When InTeBr (P2_1/c, #14) is calculated with optB86b-vdW, the magnetic moment per atom is 0.0 Bohr magnetons per atom. We ran r²SCAN+rVV10 on AgAlS2 (R3m, #160) and found that its me* is 0.33 m_e. We ran HSE06 with spin-orbit coupling on TlPbBO3 (P3, #143) and found that its CBM spin splitting (HSE06) is 101 meV, its energy gap Eg from the HSE06 hybrid functional with spin–orbit interaction is 2.60 eV, its fraction of the valence-band-edge spin texture along a single axis (HSE06) is 50 %, its VB-edge spin splitting Δv from HSE06 is 13 meV, its Rashba parameter at the valence band maximum (HSE06) is 0.21 eV Å and its difference between the minimum direct gap and the fundamental gap (HSE06+SOC) is 1.28 eV. We ran r²SCAN+U on Li2MnWO6 (R3, #146) and found that its V/N is 9 A^3/atom. We ran HSE06 on Cs3AuO (Pm-3m, #221) and found that its theoretical minimum direct energy gap is 0.85 eV. When BaCu2S2 (I4/mmm) (gap: HSE06, wavelength: 589, thickness: 500) is calculated with r²SCAN with independent particles and HSE06's gap, the variation of the optical absorption onset with polarisation is 0.43 eV, the α at λ = 589 nm is 3.98 per μm, the theoretical maximum solar cell efficiency for a film 500 nm thick is 32.2 % and the electronic contribution to the relative permittivity at the independent-particle level is 7.56. When HgSO4 (P-42c, #112) is calculated with HSE06+D3, the magnetic moment per atom is 0.0 Bohr magnetons per atom. We ran HSE06 on BiI3 (Pnma) and found that its theoretical E_gap is 2.5 eV. Measurements on BiI3 (R-3) find a band gap of 1.69 eV (optical absorption). When KNaLi12S7 (P-6, #174) is calculated with HSE06, the theoretical minimum direct energy gap is 4.70 eV. When AlB2-type NbB2 (P6/mmm) is calculated with linear response in r²SCAN, the e-ph coupling parameter λ from the r²SCAN meta-GGA is 0.81. Experimentally, NbB2 (P6/mmm) has an electron–phonon coupling constant of 0.36 (polycrystal, by McMillan's formula, McMillan formula from calorimetric Tc and Debye temperature). When Li3SrAlTe4 (P-43m, #215) is calculated with r²SCAN with independent particles and HSE06's gap, at 589 nm, the refractive-index anisotropy Δn at 589 nm (when below the direct energy gap) is 0.000 and the real part of the refractive index at 589 nm (provided the direct gap exceeds the photon energy) is 2.32. When pyrite-type CoPS is calculated with r2SCAN, the magnetic moment per atom is 0.0 Bohr magnetons per atom. We ran r²SCAN with the coupling to phonons on Tc6RuRh (P-6m2, #187) and found that its γ (r2SCAN) is 28.95 mJ/(mol K²). We ran r2SCAN on Cu2HgSiSe4 (Pmn2_1, #31) and found that its static dielectric constant κ is 15. We ran r²SCAN+rVV10 on SeO2 (P4_12_12, #92) and found that its calculated density is 4.41 g cm⁻³, its E_hull (compound itself excluded from the hull) is 54 meV atom⁻¹ and its cohesive energy is 3.50 eV/atom. As measured, SeO2 (downeyite, P42/mbc) has a density of 4.161 g/cm³ (X-ray). When Li3NbO4 (I-43m, #217) is calculated with HSE06, the V/N is 9 A^3/atom. Experiment gives it a volume of 9.30 Å³/atom (295 K, diffraction). When AcBiBr (Cmcm, #63) (wavelength: 633, thickness: 10) is calculated with r²SCAN, for the best-conducting or the mean polarisation, the first plasmon energy Ep (best-conducting or mean polarisation) is 11.33 eV and the interband onset energy (interband ε₂ = 1, best-conducting or average polarisation) is 0.33 eV. When YbNiBN (P4/nmm, #129) is calculated with r2SCAN (remark: the magnetic order is undecided), the magnetic moment per atom is 0.0 Bohr magnetons per atom. We ran PBEsol on Ca2Mg2Cd (I4/mmm) and found that its ΔHf is -0.2 eV/atom. When MgZrTa2O8 (C2/c, #15) (window: 700 1400) is calculated with PBEsol, the frequency of the most intense Raman mode in the 700–1400 cm⁻¹ range is 833 cm^-1, the Raman efficiency of the most intense line between 700 and 1400 cm⁻¹ is 114.5 10⁻⁹ per cm and steradian, the Raman efficiency summed over all non-longitudinal modes between 700 and 1400 cm⁻¹ is 125.5 10⁻⁹ per cm and steradian, the integrated intensity of the strongest Raman peak between 700 and 1400 cm⁻¹ relative to the whole spectrum is 9 % and the maximum zone-center phonon frequency without the nonanalytic correction is 833 cm^-1. When dehydrated K-natrolite (K2Al2Si3O10) is calculated with r2SCAN, the calculated density is 2.41 g cm⁻³, the E_hull (compound itself excluded from the hull) is 22 meV atom⁻¹ and the cohesive energy is 6.03 eV/atom. We ran r²SCAN+rVV10 on LiAlGeO4 (R3, #146) and found that its calculated density is 3.41 g cm⁻³, its E_hull (compound itself excluded from the hull) is 13 meV atom⁻¹ and its cohesive energy is 5.51 eV/atom. We ran r²SCAN+U on Nd2CoAlO6 (P2_1/c, #14) and found that its ΔHf is -3.1 eV/atom. When Sb2O3 (C2/m) is calculated with r²SCAN+rVV10, the theoretical E_gap is 3.0 eV. Measurements on Sb2O3 (senarmontite, Fd-3m) find a band gap of 4.2 eV.